Calculated properties

With DFT-PBEsol, we obtain for wurtzite CdS (space group #186) (under 2 GPa pressure) (remark: without LO-TO splitting) a highest optical phonon frequency at Γ of 309 1/cm. When CdS (F-43m) is measured, the highest zone-centre phonon is 246 cm⁻¹ (film, 4.1 nm, 100 K, in situ resonant Raman).

Calculations on InScN2 (space group P-4m2) (on the lattice of InGaN2) with PET-OMat-S (machine-learned potential) (remark: without LO-TO splitting) yield a highest optical phonon frequency at Γ of 655 1/cm.

With DFT-PBEsol, we obtain for cubic CTi an average volume per atom of 9.9 Å³ per atom. Experiment gives it a volume of 10.13 Å³/atom (diffraction).

Calculations on BaP2Pb2 (space group #164) with PET-OMat-S+D3(BJ) (machine-learned potential) yield a G_VRH of 9.63 GPa, a polycrystalline Young's modulus (Hill) of 26.65 GPa, a C11 of 56.43 GPa, a C12 of 52.01 GPa, a C13 of 22.24 GPa and a C33 of 48.55 GPa.